{"formula": "PbVO3", "sg": "P4mm", "xc": "rev-vdW-DF2", "V/N [A^3/atom]": 13, "observed": "volume = 13.49 Å³/atom (293 K, diffraction)"}
{"formula": "AsBiCa4", "sg": "I4mm", "case": "at 1 GPa", "xc": "PET-OMAD-S (machine-learned potential)", "V/N [A^3/atom]": 28}
{"formula": "Ti4Rh5Ni", "sg": "P4/mmm", "xc": "MACE-MPA-0 (machine-learned potential)", "V/N [A^3/atom]": 15}
{"formula": "IrMn3Mo3Pt", "sg": "Pm", "case": "+3% biaxial strain in the (001) plane", "xc": "PET-OMat-S (machine-learned potential)", "V/N [A^3/atom]": 14}
{"formula": "TiTaW6", "sg": "Pmmm", "case": "-0.8% biaxial strain in the (001) plane", "xc": "PET-MAD-S 1.6 (machine-learned potential)", "V/N [A^3/atom]": 16}
{"formula": "ordered Ga0.5Al0.5Sb", "sg": "P-4m2", "case": "-3% biaxial strain in the (001) plane", "xc": "r2SCAN", "V/N [A^3/atom]": 28}
{"formula": "AlAs8Ga4In3", "sg": "Pm", "xc": "PET-OMat-S (machine-learned potential)", "V/N [A^3/atom]": 26}
{"formula": "B4Nb2TaW", "sg": "R3m", "xc": "PET-OMAD-S (machine-learned potential)", "V/N [A^3/atom]": 12}